Simulation summary

Task: estimate the MS2 result for TlIF6 (R-3m).
Answer: volume per atom 18.5 Å3/atom

Task: estimate the DFT-LDA result for Sc3Tl (Pm-3m).
Answer: volume per atom 21.2 Å3/atom

Q: What does GGA-PBEsol give for Hf2Rh3 (I4/mmm)?
A: The volume per atom is 16.2 Å3/atom.

Task: estimate the GGA-PBEsol result for LuNbSe4 (C2/c).
Answer: volume per atom 23.2 Å3/atom

Task: estimate the r²SCAN result for MgSc2GeO6 (R3).
Answer: volume per atom 10.6 Å3/atom

Task: estimate the r²SCAN+D3(BJ) result for H2VO3 (C2/c) (ferromagnetic configuration).
Answer: volume per atom 8.3 Å3/atom

Q: What does GGA-PBEsol give for V2Pt3 (Immm)?
A: The volume per atom is 14.1 Å3/atom.

Task: estimate the N12 result for LaLiCu2Ni2 (P-3m1).
Answer: volume per atom 15.4 Å3/atom

Task: estimate the r²SCAN result for Pt3CuNiAl3 (I4mm) ((100) biaxial strain, ε = +2%).
Answer: volume per atom 14.3 Å3/atom

Q: What does r²SCAN+D3(BJ) give for C5H8NO3PS (P21/c)?
A: The volume per atom is 10.0 Å3/atom.
Experimentally, it has a volume of 10.40 Å³/atom (200 K, diffraction).

Task: estimate the HSE result for wurtzite-derived BeSiN2 ((010) biaxial strain, ε = -1%).
Answer: volume per atom 8.1 Å3/atom
Experimentally, unstrained BeSiN2 (Pna21) has a volume of 8.36 Å³/atom (diffraction).

Q: What does HSE give for Au8Zn2Ga (C2/m)?
A: The volume per atom is 16.8 Å3/atom.

Task: estimate the vdW-DF2 result for Ag2MgI4 (Cmmm).
Answer: volume per atom 34.9 Å3/atom

Task: estimate the GGA-PBEsol result for hexagonal Ta2N (P-31m).
Answer: volume per atom 13.1 Å3/atom

Task: estimate the TM result for ordered Mg0.5Hg0.5PbAs2 (I-4) ((001) biaxial strain, ε = +1%).
Answer: volume per atom 29.4 Å3/atom

Q: What does HSE give for NbW7 (P4/mmm)?
A: The volume per atom is 16.0 Å3/atom.